{"formula": "cubic dimagnesium germanide", "xc": "r2SCAN", "bulk modulus K [GPa]": 57, "experiment": "bulk modulus = 54.6 GPa (single crystal, from measured single-crystal elastic constants)"}
{"formula": "rhombohedral ordered In0.4Ga0.6P", "sg": "R3m", "xc": "PET-OMat-S+D3(BJ) (machine-learned potential)", "bulk modulus K [GPa]": 73}
{"formula": "monoclinic AgCrWS4", "sg": "P2/m", "xc": "MACE-MPA-0 (machine-learned potential)", "bulk modulus K [GPa]": 45}
{"formula": "trigonal In5GaSb6", "sg": "P3m1", "xc": "PET-OMat-S (machine-learned potential)", "bulk modulus K [GPa]": 39}
{"formula": "2H-SiC", "sg": "P63mc", "xc": "PBE", "bulk modulus K [GPa]": 213, "experiment": "SiC (β (cubic), F-43m): bulk modulus = 210 GPa"}
{"formula": "tetragonal Be2Cd3S4Te", "sg": "I-4m2", "xc": "PBEsol", "bulk modulus K [GPa]": 67}
{"formula": "monoclinic PtSn2Nb2S10", "sg": "Cm", "xc": "PET-OMAD-S+D3(BJ) (machine-learned potential)", "bulk modulus K [GPa]": 46}
{"formula": "cubic Ni2AgSn", "sg": "Fm-3m", "xc": "MACE-MPA-0 (machine-learned potential)", "bulk modulus K [GPa]": 132}
{"formula": "trigonal ordered ZnSe0.5Te0.5", "sg": "P3m1", "xc": "LDA", "bulk modulus K [GPa]": 63}
{"formula": "tetragonal Mg2CdZnO4", "sg": "P4/mmm", "xc": "LDA", "bulk modulus K [GPa]": 178}
{"formula": "orthorhombic TlIn3PAs3", "sg": "Amm2", "xc": "PET-MAD-S 1.6 (machine-learned potential)", "bulk modulus K [GPa]": 56}
{"formula": "rhombohedral NaAsSe2", "sg": "R-3m", "xc": "PBEsol", "bulk modulus K [GPa]": 45}
{"formula": "orthorhombic CaMgAsCl", "sg": "Pmm2", "xc": "LDA", "bulk modulus K [GPa]": 46}
{"formula": "orthorhombic ordered Si0.1Ge0.9", "sg": "Imm2", "xc": "SevenNet-l3i5 (machine-learned potential)", "bulk modulus K [GPa]": 65}
{"formula": "trigonal InGaAlAs3", "sg": "P3m1", "xc": "PBE", "bulk modulus K [GPa]": 56}
{"formula": "monoclinic Fe2WMoO8", "sg": "P2", "xc": "PET-OMat-S (machine-learned potential)", "bulk modulus K [GPa]": 130}
{"formula": "niobium metal", "xc": "PBEsol", "bulk modulus K [GPa]": 188, "experiment": "bulk modulus = 170.3 GPa (bcc)"}
{"formula": "orthorhombic ordered Hf0.25Zr0.75S2", "sg": "C222", "xc": "LDA", "bulk modulus K [GPa]": 62}
{"formula": "B2 ScAg", "sg": "Pm-3m", "xc": "LDA", "bulk modulus K [GPa]": 102}
{"formula": "tetragonal ordered Ga0.5In0.5N", "sg": "P4/nmm", "xc": "PET-OMAD-S (machine-learned potential)", "bulk modulus K [GPa]": 179}
{"formula": "Ru2PtNiSi4", "sg": "Pm", "xc": "MACE-MPA-0 (machine-learned potential)", "bulk modulus K [GPa]": 188}
{"formula": "cubic AgZn", "sg": "Pm-3m", "case": "at the lattice parameters of AgCd", "xc": "PBE+D3(BJ)", "bulk modulus K [GPa]": 32}
{"formula": "Lu3Sc5S", "sg": "P-62m", "xc": "PET-OMat-S (machine-learned potential)", "bulk modulus K [GPa]": 52}
{"formula": "Pb3SnTi2O9", "sg": "P4mm", "xc": "SevenNet-l3i5 (machine-learned potential)", "bulk modulus K [GPa]": 65}